Compound & Space group & System & Functional & Remark & Result & experimental value \\
\hline
CF$_2$OS & P2$_1$/c, #14 & - & r2SCAN+D3(BJ) & without LO-TO splitting & highest Γ-point phonon frequency 1843 cm^-1 & - \\
LaZnHfAs3 & P21/m & +2.4% uniaxial strain along [001], other dimensions held & r²SCAN & - & near-Fermi-level density of states (DOS, window half-width ≈ 0.4 eV) 0.110 states/eV per atom; strain energy 4.711 meV/atom; uniaxial stress (tension positive) 2.706 GPa & - \\
Mg$_3$HgTeSe$_3$ & Imm2, #44 & - & GGA-PBEsol & - & orientationally averaged effective hole mass (harmonic average) 0.298 m0; relative energy E$_{rel}$ (reference: R3m ordering) 2.757 meV/atom & - \\
OsNi4 & Immm & - & PET-OMat-S (machine-learned potential) & - & B$_0$ 232 GPa & - \\
C$_{12}$H$_{16}$Cl$_2$CuN$_4$O$_8$ & P$\bar{1}$, #2 & - & r2SCAN+D3(BJ) & - & mean atomic volume 9.5 Å³/atom & volume 9.97 Å³/atom (293 K, diffraction) \\
Cs$_5$AuO$_2$S & P4/mmm, #123 & - & r²SCAN & - & m$_e$* 1.00 m0 & - \\
WGe2 & I4/mmm & -1.2% biaxial strain in the (110) plane & HSE12s & - & computed energy band gap 0.00 eV & - \\
HfTiNi2Si2 & R3m & -0.5% biaxial strain in the (0001) plane & SCAN & - & computed min. direct gap 1.223 eV & - \\